First-principles data

layered perovskite Sr₂RuO₄
functional: HSEsol
isotropic modulus of rigidity: 81.3 GPa
orientation-averaged Young's modulus: 208 GPa
effective isotropic Poisson ratio: 0.278
elastic constant C11: 331 GPa
elastic constant C12: 82.0 GPa
elastic constant C13: 76.0 GPa
experiment: shear modulus = 66.8 GPa (a Voigt average, at room temperature, from the elastic constants, on a single crystal), C11 = 232 GPa (single crystal, 300 K, resonant ultrasound spectroscopy), C12 = 128 GPa (single crystal, 4 K, pulse-echo ultrasound), C13 = 85 GPa (tetragonal layered perovskite, single crystal, 4 K, resonant ultrasound spectroscopy)

TlCl [Pm-3m, No. 221]
functional: PBEsol
isotropic modulus of rigidity: 11.7 GPa
orientation-averaged Young's modulus: 31.0 GPa
effective isotropic Poisson ratio: 0.328
elastic constant C11: 47.7 GPa
elastic constant C12: 21.3 GPa
elastic constant C13: 21.3 GPa
experiment: shear modulus = 9 GPa, Young's modulus = 25 GPa, Poisson's ratio = 0.33, C11 = 40.3 GPa (single crystal), C12 = 15.3 GPa (single crystal)

Hf2SnC MAX phase [P63/mmc]
functional: BLYP
isotropic modulus of rigidity: 75.1 GPa
orientation-averaged Young's modulus: 187 GPa
effective isotropic Poisson ratio: 0.247
elastic constant C11: 220 GPa
elastic constant C12: 69.1 GPa
elastic constant C13: 76.1 GPa
experiment: Young's modulus = 237 GPa (211 MAX phase)

rocksalt CaO
functional: r2SCAN+D4
isotropic modulus of rigidity: 83.3 GPa
orientation-averaged Young's modulus: 203 GPa
effective isotropic Poisson ratio: 0.216
elastic constant C11: 237 GPa
elastic constant C12: 59.4 GPa
elastic constant C13: 59.4 GPa
experiment: shear modulus = 81.4 GPa (rock salt, 298 K, Hill average of single-crystal constants, ultrasonic pulse), Young's modulus = 181 GPa (polycrystal, 273 K), Poisson's ratio = 0.21 (polycrystal, 298 K), C11 = 220.5 GPa (lime, single crystal, 298 K), C12 = 62 GPa

ErVO4 [I41/amd]
functional: PBEsol
isotropic modulus of rigidity: 54.6 GPa
orientation-averaged Young's modulus: 146 GPa
effective isotropic Poisson ratio: 0.335
elastic constant C11: 267 GPa
elastic constant C12: 55.2 GPa
elastic constant C13: 91.8 GPa
experiment: C11 = 256.6 GPa (Brillouin scattering), C12 = 53 GPa (Brillouin scattering), C13 = 79 GPa (Brillouin scattering)

Zr₂SnC MAX phase
functional: SCAN
isotropic modulus of rigidity: 88.5 GPa
orientation-averaged Young's modulus: 219 GPa
effective isotropic Poisson ratio: 0.240
elastic constant C11: 246 GPa
elastic constant C12: 73.4 GPa
elastic constant C13: 93.6 GPa
experiment: Young's modulus = 178 GPa (211 MAX phase)

β-GaS [P63/mmc]
functional: optB86b-vdW
isotropic modulus of rigidity: 21.7 GPa
orientation-averaged Young's modulus: 53.7 GPa
effective isotropic Poisson ratio: 0.239
elastic constant C11: 110 GPa
elastic constant C12: 28.7 GPa
elastic constant C13: 10.3 GPa
experiment: C11 = 157 GPa (β, single crystal, Brillouin scattering), C12 = 33 GPa, C13 = 15 GPa (295 K, ultrasound)

wolframite InNbO₄
functional: RPBE
isotropic modulus of rigidity: 52.5 GPa
orientation-averaged Young's modulus: 141 GPa
effective isotropic Poisson ratio: 0.342
elastic constant C11: 224 GPa
elastic constant C12: 114 GPa
elastic constant C13: 123 GPa

Ce₇Ni₃ [P6₃mc, No. 186]
functional: vdW-DF-cx
remark: it relaxed far from the starting structure
isotropic modulus of rigidity: 16.9 GPa
orientation-averaged Young's modulus: 46.5 GPa
effective isotropic Poisson ratio: 0.373
elastic constant C11: 79.9 GPa
elastic constant C12: 49.3 GPa
elastic constant C13: 49.2 GPa

WB₄ [P6₃/mmc, No. 194]
functional: r2SCAN+D4
isotropic modulus of rigidity: 234 GPa
orientation-averaged Young's modulus: 561 GPa
effective isotropic Poisson ratio: 0.198
elastic constant C11: 591 GPa
elastic constant C12: 122 GPa
elastic constant C13: 102 GPa

C54 TiSi₂ [Fddd, No. 70]
functional: SCAN
isotropic modulus of rigidity: 119 GPa
orientation-averaged Young's modulus: 283 GPa
effective isotropic Poisson ratio: 0.186
elastic constant C11: 323 GPa
elastic constant C12: 25.8 GPa
elastic constant C13: 90.2 GPa
experiment: shear modulus = 115 GPa, Young's modulus = 265 GPa, Poisson's ratio = 0.24

B2 TiCo [Pm-3m]
functional: r2SCAN+rVV10
isotropic modulus of rigidity: 91.4 GPa
orientation-averaged Young's modulus: 232 GPa
effective isotropic Poisson ratio: 0.267
elastic constant C11: 284 GPa
elastic constant C12: 106 GPa
elastic constant C13: 106 GPa
experiment: shear modulus = 54 GPa, Young's modulus = 143 GPa, C11 = 203 GPa (rectangular parallelepiped resonance), C12 = 129 GPa (rectangular parallelepiped resonance)